Calculations on Ti2WNbO8 (No. 71) with GGA-PBEsol yield a volume of 10.9 Å³/atom.

With CHGNet 0.3.0 (machine-learned potential), we obtain for Z phase (CrNbN) a volume of 11.4 Å³/atom. As measured, CrNbN (P4/nmm) has a volume of 11.36 Å³/atom (diffraction).

Calculations on ordered Al0.5In0.25Ga0.25Te (No. 23) with GGA-PBEsol yield a volume of 27.4 Å³/atom.

With GGA-PBEsol, we obtain for FeIn2O4 (Fd-3m) a volume of 12.8 Å³/atom.